DFT results

- ZnPd2Cu (space group Fm-3m), -1.6% isotropic strain within the (110) plane: HSE06 mean atomic volume 14 Å3/atom
- NbRuNiAl (space group F-43m): PET-OMat-S (machine-learned potential) mean atomic volume 14 Å3/atom
- Li2SrO2 (space group P-3m1): r²SCAN hole effective mass mh* harmonically averaged over directions 1.125 m₀
- AuAlS2 (space group C2/c), -1.5% isotropic strain within the (001) plane: evGW0@PBEsol calculated minimum vertical band gap 1.871 eV
- CsCdP (space group P63/mmc): r²SCAN (remark: without LO-TO splitting) highest optical phonon frequency at Γ 262 cm^-1
- MoF3 (space group R-3c): BLYP (remark: not the ground state) maximum spin magnetic moment on a single atom 2.478 μ_B [measured: ordered moment = 3 μB (rhombohedral VF3 type, for Mo, approximate, neutron diffraction)]
- ZrSn3S8 (space group R-3m), on the lattice of ZrSn3Se8: sX-LDA calculated minimum vertical band gap 1.027 eV
- VHfNbC3 (space group P-3m1): r²SCAN DOS near EF (about ±0.4 eV) 0.356 states/eV per atom
- In5AlAs2Sb4 (space group P3m1): r²SCAN lattice constant a 4.485 angstrom, lattice constant c 22.00 angstrom, density ρ 5.364 g/cm^3, mean nearest-neighbour distance 2.705 angstrom, distance from aluminum to the closest atom in its first coordination shell 2.453 angstrom, largest Al–ligand distance in the first coordination shell 2.665 angstrom
- SrMgZnAgSi2 (space group Cm): HISS calculated bandgap 0.0 eV
- δ′-niobium nitride (space group P63/mmc), under 2.5 GPa pressure: PET-OMAD-S (machine-learned potential) B0 305 GPa [measured: NbN (hexagonal epsilon, P63/mmc) at ambient pressure: bulk modulus = 373 GPa (ceramic, 300 K, ultrasonic measurements)]
- BaMg2AgGa (space group I4mm), at the lattice parameters of BaMg2InGa: PBEsol electrical resistivity at 300 K 56 micro-ohm cm
- MgWSe4 (space group P2/c): r²SCAN mean atomic volume 24 Å3/atom
- NaGaS2 (space group P-3m1): r²SCAN calculated bandgap 2.0 eV
- ZnBiI (space group Cmcm), +0.8% axial strain in the [001] direction: r2SCAN+D3(BJ) (remark: without LO-TO splitting) highest optical phonon frequency at Γ 192 cm^-1
- ZrSn2C3 (space group Imm2): PBEsol hole effective mass mh* harmonically averaged over directions 0.593 m₀, G_Hill 50.93 GPa, Hill-averaged Young's modulus 135.9 GPa, νH 0.334, longitudinal sound velocity vl (polycrystalline) 5.713 km s⁻¹
- VTa (space group P4/nmm), at the lattice parameters of VW: PBEsol basal-plane resistivity due to electron-phonon scattering at 300 K 19.83 micro-ohm cm, ρc (phonon-limited, 300 K) 20.23 micro-ohm cm, electron-phonon coupling strength λ 1.087, electron mean free path (EMFP) at 300 K 2.405 nm [measured: unstrained Ta0.5V0.5 (alloy, Im-3m): electron–phonon coupling constant = 0.558 (by McMillan's formula, McMillan formula)]
- ZrMoS4 (space group R3m): PBEsol+DMFT largest paramagnetic-state d-shell local moment at long times 0.077 μ_B, maximum instantaneous local moment of a d shell 1.760 μ_B, mass enhancement factor 1.016
- InZrAg (space group P63/mmc), at the lattice parameters of MgZrAg: BLYP DOS near EF (about ±0.2 eV) 0.807 states/eV per atom
- AgPt5 (space group P4/mmm), at the lattice parameters of AgAl5: r²SCAN ρλ along the c-axis 17.19 10⁻¹⁶ Ω m²
- ringwoodite (magnesium orthosilicate), -2.4% isotropic strain within the (001) plane: r²SCAN mean atomic volume 9 Å3/atom [measured: unstrained Mg2SiO4 (Fd-3m): volume = 9.36 Å³/atom (diffraction)]
- Sc2AlGaN4 (space group C2/m), +2.4% isotropic strain within the (001) plane: PBEsol frequency of the lowest Γ-point optical mode (negative values denote imaginary frequencies) 99.59 cm^-1, average high-frequency dielectric constant 8.550, directionally averaged long-wavelength refractive index 2.924
- HfZrZnIn (space group I4/mmm): PET-MAD-S 1.6 (machine-learned potential) mean atomic volume 20 Å3/atom
- Zr2SSe2Te (space group Pm), +2.4% axial strain in the [001] direction: LDA DOS near EF (about ±0.2 eV) 0.188 states/eV per atom, energy relative to the unstrained structure 3.847 meV atom⁻¹, σ (uniaxial, tension positive) 2.265 GPa
- In4AuSb5 (space group Imm2), at the lattice parameters of In4GaSb5: r²SCAN mean nearest-neighbour distance 2.769 angstrom, avg. NN distance at the Au site (4 neighbors) 2.673 angstrom
- LiZrRhSn (space group F-43m): WC hole effective mass mh* harmonically averaged over directions 0.951 m₀
- La2Ge2Se (space group R-3m), under 8 GPa pressure: HSE06 frequency of the lowest Γ-point optical mode (negative values denote imaginary frequencies) 109.7 cm^-1
- Nb2WAl (space group Fm-3m): PET-OMAD-S (machine-learned potential) heat of formation -0.1 eV per atom
- AuCrO2 (space group R-3m): RPA@r2SCAN (remark: not the ground state) heat of formation -1.5 eV per atom
- 1T-PtS2 (space group P-3m1), +2.25% shear strain between [1-100] and [0001]: M05-2X calculated minimum vertical band gap 3.728 eV
- SrMg3La2 (space group P4/mmm): HSE06 (remark: doubtful: it includes the strain energy of another functional's geometry) heat of formation -0.1 eV per atom
- LaRhGe3 (space group Fmm2): HSE06 calculated bandgap 0.0 eV [measured: LaRhGe3 (I4mm): band gap = 0 eV (a metal, no gap)]